Simulation summary

KCuF$_{4}$ in I4/mcm by HSE => calculated direct gap E$_{g}$^dir 4.24 eV, density ρ 3.06 g/cc
C2I13Cl5 in P1 by HSE => calculated direct gap E$_{g}$^dir 1.91 eV
LiLa2TaO6 in P21/c by HSE => calculated direct gap E$_{g}$^dir 5.67 eV, density ρ 7.20 g/cc, decomposition energy ΔE$_{d}$ (compound minus competing phases) 9 meV/atom
Cr$_{2}$SbO$_{3}$(BO$_{3}$) in R3 by HSE => calculated direct gap E$_{g}$^dir 4.51 eV
Hg$_{2}$ZrOF$_{6}$ in Fd$\bar{3}$m by HSE => calculated direct gap E$_{g}$^dir 3.16 eV
β-Na$_{3}$AlF$_{6}$ in Immm by HSE => calculated direct gap E$_{g}$^dir 8.32 eV
Sr4Zn2Sn3N8 in P-3m1 by r2SCAN+rVV10 => calculated direct gap E$_{g}$^dir 0.93 eV
KF$_{2}$ in P4/mmm by GGA-PBE => calculated direct gap E$_{g}$^dir 1.29 eV
CrSi$_{2}$O$_{5}$ in Imma by r2SCAN+U => calculated direct gap E$_{g}$^dir 3.58 eV
Cs$_{3}$As in Pmmn by r²SCAN => calculated direct gap E$_{g}$^dir 1.26 eV
YSc$_{2}$Te$_{2}$Br$_{5}$ in P$\bar{1}$ by HSE => calculated direct gap E$_{g}$^dir 1.40 eV
CuAl4As3S2 in I-4m2 by HSE => calculated direct gap E$_{g}$^dir 2.10 eV
BaTiO$_{3}$ in Cmc2$_{1}$ by r2SCAN+U => calculated direct gap E$_{g}$^dir 4.51 eV [experiment: BaTiO3 (tetragonal, P4mm): smallest direct gap = 3.05 eV (single crystal, 298 K, from k^2 extrapolation, optical absorption edge)]
BaCrCl$_{4}$ in I4/mcm by r2SCAN+U+rVV10 => calculated direct gap E$_{g}$^dir 2.58 eV
Tm(OH)$_{3}$ in R3c by HSE (remark: 4f levels left out) => calculated direct gap E$_{g}$^dir 6.21 eV
TlSrI₃ in No. 62 by HSE => calculated direct gap E$_{g}$^dir 3.57 eV
Al$_{3}$BC in P6$_{3}$/mmc by HSE => calculated direct gap E$_{g}$^dir 2.34 eV
Zn$_{2}$In$_{2}$Te$_{5}$ in C2 by HSE => calculated direct gap E$_{g}$^dir 1.70 eV
OsSi$_{4}$As$_{3}$P in P1 by HSE => calculated direct gap E$_{g}$^dir 2.43 eV
Ba$_{2}$LaBiO$_{6}$ in C2/m by HSE => calculated direct gap E$_{g}$^dir 3.71 eV [experiment: band gap = 1.6 eV (optical absorption)]
SrTiO3 in Ima2 by r²SCAN => calculated direct gap E$_{g}$^dir 2.40 eV [experiment: SrTiO3 (cubic perovskite): smallest direct gap = 3.75 eV (298 K, Gamma-Gamma)]
BaGeF$_{4}$ in Aem2 by r2SCAN+rVV10 => calculated direct gap E$_{g}$^dir 4.80 eV
Tl$_{2}$TiOBr$_{4}$ in P4mm by HSE => calculated direct gap E$_{g}$^dir 2.74 eV
TlLu$_{2}$AuSe$_{4}$ in R$\bar{3}$m by HSE => calculated direct gap E$_{g}$^dir 2.50 eV